DFT results

1. Ga5N2PAs2 in #160: DFT-PBEsol calculated band gap 0.00 eV
2. CaPtAl4 in #63: HISS calculated band gap 0.00 eV
3. NaSi6 in #63: hybrid DFT (HSE06) calculated band gap 0.00 eV
4. LuTaN2O in #69: hybrid DFT (HSE06) calculated band gap 1.75 eV
5. (100) Sr6MgAg surface in #139, film 5.7 angstroms in thickness: hybrid DFT (HSE06) calculated band gap 0.00 eV
6. (100) CdHg2Se2Te surface in #36, film 6.6 angstroms in thickness: vdW-DF2 calculated band gap 1.20 eV
7. (010) Pd2NiTe2 surface in #72, film 16.9 angstroms in thickness: DFT-PBEsol calculated band gap 0.00 eV
8. FeSeS in #10: HSE12s calculated band gap 1.46 eV
9. CaYS2, (110) film, about 11 Å thick ({100} on the underlying cubic axes): DFT-PBEsol calculated band gap 0.00 eV
10. HgZn2SSe2 in Imm2, (010) surface, 4.0 Å film: HISS calculated band gap 2.79 eV
11. CsAgTeCl6 in #149: DFT-PBEsol calculated band gap 2.43 eV
12. W2Ga2Al7, thin (010)-oriented layer, with a thickness of about 12 Å, orientation given in the ordered crystal's own axes: LDA (VWN) calculated band gap 0.00 eV
13. KBr3 in P-1, (001) surface, 21.0 Å film: N12-SX calculated band gap 2.76 eV
14. (10-10) Zr3RhGa5 surface in #189, film 11.4 angstroms in thickness: DFT-PBEsol calculated band gap 0.00 eV
15. RbPS3 in #71: hybrid DFT (HSE06) calculated band gap 2.93 eV
16. MgRhNiIn in #216: hybrid DFT (HSE06) calculated band gap 0.00 eV
17. (101) Hf3Ge2 surface in #127, film 6.5 angstroms in thickness: hybrid DFT (HSE06) calculated band gap 0.00 eV [measured: bulk Hf3Ge2 (P4/mbm): band gap 0 eV (metallic, no gap)]
18. (010) Sc6GeTe5 surface in #12, film 18.3 angstroms in thickness: DFT (r2SCAN) calculated band gap 0.00 eV
19. (001) Sc2SiSe surface in #63, film 7.4 angstroms in thickness: hybrid DFT (HSE06) calculated band gap 0.00 eV
20. 9R Li in R-3m, (0001) surface, 5.0 Å film: vdW-DF calculated band gap 0.00 eV [measured: bulk Li (R-3m): band gap 0 eV (a metal, no gap)]
21. InSb2Se in #160, two-dimensional structure, layer number N = 1: r²SCAN+D3(BJ) calculated band gap 0.00 eV
22. (001) CuBiO3 surface in #14, film 16.7 angstroms in thickness: PBEsol+U calculated band gap 0.64 eV
23. LaGa2Ge2 in P-3m1: hybrid DFT (HSE06) calculated band gap 0.00 eV
24. (010) TaW3Mo4 surface in #71, film 8.9 angstroms in thickness: DFT (r2SCAN) calculated band gap 0.00 eV